{"formula": "DyNiSb2", "sg": "P4/nmm", "case": "(100) surface, 4.3 Å film", "xc": "PBEsol", "specific surface energy [J m-2]": 0.92}
{"formula": "ZrAuCu4", "sg": "F-43m", "case": "neutral Cu-on-Au antisite, 24-atom cell, from the pure elements", "xc": "r²SCAN-L", "remark": "doubtful: it includes the strain energy of another functional's geometry", "formation energy [eV]": 0.73}
{"formula": "Al2 Cr1", "sg": "I4_1/amd", "case": "(001) face, 11.5 Å thick layer", "xc": "PBEsol", "net magnetic moment μ [μB/atom]": 0.81}
{"formula": "S1 Se3 Te1 Zn5", "sg": "R3m", "xc": "PBEsol", "directionally averaged hole effective mass (harmonic mean) [mₑ]": 0.248, "arithmetic mean of the Voigt and Reuss shear moduli [GPa]": 28.44, "Young's modulus (Voigt–Reuss–Hill average) [GPa]": 74.17, "elastic constant C11 [GPa]": 107.6, "elastic constant C12 [GPa]": 43.11}
{"formula": "ordered GaSe0.75S0.25", "sg": "Cm", "xc": "LDA", "mean atomic volume [Å³ per atom]": 22.9}
{"formula": "Ga9 Mn2 Zn1", "sg": "P1", "case": "far configuration", "xc": "HSE06", "remark": "doubtful: it includes the strain energy of another functional's geometry", "pair interaction energy (negative = attractive) [eV]": 0.102}
{"formula": "Sn2Si5C4Ge3", "sg": "P1", "xc": "MS0", "density of states N(E) averaged over approximately EF ± 0.4 eV [states/eV per atom]": 0.106}
{"formula": "Al2 Ge1 La8", "sg": "C2/m", "case": "(001) face, 13.4 Å thick layer", "xc": "PBEsol", "density of states N(E) averaged over approximately EF ± 0.2 eV [states/eV per atom]": 1.094}
{"formula": "TiS", "sg": "P63/mmc", "case": "O substituting for S, 1 in 18", "xc": "PBEsol", "density of states N(E) averaged over approximately EF ± 0.4 eV [states/eV per atom]": 0.562}
{"formula": "Ga1 Si2 Y2", "sg": "P4/mbm", "case": "substitutional Zn on the Ga site, substitution level 1/6", "xc": "r2SCAN", "substitutional energy [eV]": 0.03}
{"formula": "KCuCl2", "case": "(11-20) film, about 10 Å thick (on the ordered crystal's own axes), with Cs for the outermost K", "xc": "vdW-DF2", "CBM depth below vacuum [eV]": 2.48}
{"formula": "CaAu6Zn6", "sg": "C2/m", "case": "neutral Au vacancy (site 1 of 3), 26-atom cell", "xc": "HSE06", "density of states N(E) averaged over approximately EF ± 0.4 eV [states/eV per atom]": 0.269}
{"formula": "Ca2 Y1 Zn3", "sg": "P4/mmm", "case": "(110) face, 7.6 Å thick layer", "xc": "HSE06", "remark": "doubtful: it includes the strain energy of another functional's geometry", "specific surface energy [J m-2]": 0.86}
{"formula": "Ir1 O1 Sc3", "sg": "Cmcm", "xc": "optB88-vdW", "density of states N(E) averaged over approximately EF ± 0.4 eV [states/eV per atom]": 0.773}
{"formula": "Ag1 Ru5 Y6", "case": "thin (001)-oriented layer, thickness ≈ 7 Å, indexed as {110} in the underlying cubic cell, Fe substituted for the outermost Ru", "xc": "HSE06", "density of states N(E) averaged over approximately EF ± 0.2 eV [states/eV per atom]": 0.534, "spin polarization around the Fermi energy [%]": -16.72, "maximum local spin moment [μ_B]": 2.875}
{"formula": "Mo4ReS9Te", "sg": "Cm", "xc": "SCAN+rVV10", "net magnetic moment μ [μB/atom]": 0.03}
{"formula": "ordered Sn0.5Ge3.5C", "sg": "I-4m2", "case": "neutral Ge-on-C antisite defect, 50-atom host supercell, chemical potentials taken from the elemental phases", "xc": "PET-OMAD-S (machine-learned potential)", "formation energy [eV]": -2.44}
{"formula": "Mg1 Se4 Te1 Zn4", "sg": "Imm2", "case": "(100) face, 8.2 Å thick layer", "xc": "HSEsol", "valence band maximum below the vacuum level [eV]": 6.03}
{"formula": "Cs1 La2 O4 Rb1", "sg": "P-6m2", "xc": "PBEsol", "calculated Eg [eV]": 3.04}
{"formula": "D022 vanadium trialuminide", "sg": "I4/mmm", "case": "substitutional Pd on the Al site (site 1 of 2), substitution level 1/27", "xc": "r2SCAN", "density of states N(E) averaged over approximately EF ± 0.4 eV [states/eV per atom]": 0.431}
{"formula": "Ca2 Mg1 Ni2", "sg": "Immm", "xc": "WC", "lowest optical-branch frequency at the BZ center (negative for an imaginary mode) [1/cm]": 128.9}
{"formula": "cubic magnesium peroxide", "case": "substitutional Zr on the Mg site, substitution level 1/8", "xc": "PBE0", "calculated widest band gap in the vicinity of the Fermi level [eV]": 4.708, "calculated E_gap (HOMO-LUMO) [eV]": 4.708, "lab value": "MgO2 (Pa-3): optical gap 4.41 eV (nanostructure, UV-Vis absorption)"}
{"formula": "α-TiAu", "xc": "r²SCAN-L", "density of states N(E) averaged over approximately EF ± 0.4 eV [states/eV per atom]": 0.584}
{"formula": "Rb3K2CuP2", "sg": "R-3m", "xc": "PBEsol", "me* [mₑ]": 0.23}
{"formula": "Hf4 S5 Se5 Zr1", "sg": "Cm", "xc": "vdW-DF-C09", "remark": "doubtful: it includes the strain energy of another functional's geometry", "ΔHf [eV/atom]": -1.60}
{"formula": "B2 O6 Sn1 Ti1", "sg": "R-3", "xc": "r2SCAN", "calculated widest band gap in the vicinity of the Fermi level [eV]": 2.180, "calculated E_gap (HOMO-LUMO) [eV]": 2.180}
{"formula": "rhombohedral lanthanum gallate", "case": "substitutional Hg on the Ga site, substitution level 1/6", "xc": "HSE06", "calculated widest band gap in the vicinity of the Fermi level [eV]": 3.329, "calculated E_gap (HOMO-LUMO) [eV]": 0.021, "net spin magnetization integrated over the cell [μ_B]": 1, "maximum local spin moment [μ_B]": 0.187, "lab value": "undoped LaGaO3 (orthorhombic perovskite, Pnma): band gap 4.4 eV"}
{"formula": "Mo2 S8 V1 Zr1", "sg": "Imm2", "case": "substitutional W on the Mo site, substitution level 1/4", "xc": "rVV10", "substitutional energy [eV]": 0.19}
{"formula": "Fe (iron)", "sg": "R-3m", "xc": "PBEsol", "mean atomic volume [Å³ per atom]": 9.8, "lab value": "Fe (Im-3m): volume 11.78 Å³/atom (diffraction)"}
{"formula": "V2Si2O7", "sg": "Fd-3m", "xc": "r²SCAN+D3(BJ)-ATM", "maximum local spin moment [μ_B]": 1.568}
{"formula": "Zr3AlC2 MAX phase", "case": "substitutional Ru on the Al site, substitution level 1/6", "xc": "r2SCAN", "unit cell dimension a [Å]": 3.328, "c [Å]": 19.81, "change in cell volume per atom [%]": -1.170}
{"formula": "Al1 Ca1 Pt1", "sg": "Pnma", "xc": "r2SCAN", "density of states N(E) averaged over approximately EF ± 0.4 eV [states/eV per atom]": 0.481}